Task: estimate the GW (G0W0 from PBE) result for antifluorite dimagnesium carbide (-1.2% uniaxial deformation along [001]).
Answer: calculated minimum direct band gap 2.065 eV

Q: What does PBEsol give for Nb3HfN4 (R-3m, no. 166) (P = 2 GPa)?
A: The cell volume per atom is 11 Å³ per atom.

Task: estimate the GFN1-xTB (tight binding) result for RuO2 (ruthenium dioxide) (P4_2/mnm, no. 136) ((001) plane strained biaxially by -2.4%).
Answer: cell volume per atom 10 Å³ per atom
Measurements on unstrained RuO2 (P42/mnm) find a volume of 10.46 Å³/atom (diffraction).

Task: estimate the GW (G0W0 from PBE) result for ScInN2 (P3m1) (-1% biaxial strain in the (0001) plane).
Answer: calculated VBM–CBM gap 2.1 eV

Q: What does PET-OMAD-S (machine-learned potential) give for orthorhombic iron ditelluride?
A: The cell volume per atom is 21 Å³ per atom.
As measured, it has a volume of 21.44 Å³/atom (diffraction).

Q: What does PBE give for ordered Mg0.5Zn0.5O (R3m, no. 160) ((0001) plane strained biaxially by +0.8%)?
A: The min. optical phonon freq. at Γ (imag. as negative) is 120.3 cm⁻¹ and the orientationally averaged electronic relative permittivity ε_r,∞ is 3.854.

Q: What does PBEsol give for Li2PbGeTe4 (I-4)?
A: The density is 4.913 g/cm3, the average nearest-neighbour interatomic distance is 2.708 angstrom, the unit-cell edge length a is 6.470 angstrom, the c lattice constant is 12.98 angstrom and the mean distance between the tellurium site and the 4 closest atoms is 2.818 angstrom.

Task: estimate the PBE result for ordered TiTa0.5Nb0.5Ru2 (P4/mmm, no. 123) (remark: doubtful).
Answer: N(E) within ~0.2 eV of E_F 0.873 states/eV per atom

Q: What does PBE+D3(BJ) give for SnSSe (P6_3mc, no. 186) ((0001) plane strained biaxially by +0.75%)?
A: The energy difference ΔE with respect to the unstrained lattice is 1.075 meV/atom and the mean in-plane stress σ_∥ (positive = tensile) is 0.964 GPa.

Task: estimate the PBEsol result for TaC (tantalum carbide) (Fm-3m, no. 225) (same cell size and shape as VC) (remark: without LO-TO splitting).
Answer: highest optical phonon frequency at Γ 814 cm⁻¹

Task: estimate the PBEsol result for Zr3Mg (Pm-3m, no. 221).
Answer: cell volume per atom 21 Å³ per atom

Q: What does PBE+D3 give for Al4GaBN6 (Cm, no. 8) (P = 3 GPa)?
A: The harmonic mean of the directional hole effective masses is 0.805 m0.

Q: What does MACE-MPA-0 (machine-learned potential) give for CoLiF4 (P2_1/c, no. 14) (-2% uniaxial deformation along [100]) (remark: not the ground state)?
A: The energy difference ΔE with respect to the unstrained lattice is 0.815 meV/atom and the σ (uniaxial, tension positive) is -1.133 GPa.

Task: estimate the PBEsol result for GaTa2C MAX phase (P6_3/mmc, no. 194) (+0.5% uniaxial deformation along [0001]).
Answer: calculated VBM–CBM gap 0.0 eV

Q: What does LAK give for GaScYN3 (P3m1, no. 156)?
A: The ΔH_f is -1.3 eV/atom.

Task: estimate the EAM (force field) result for W2TaMo (P4/mmm, no. 123).
Answer: bulk modulus 265 GPa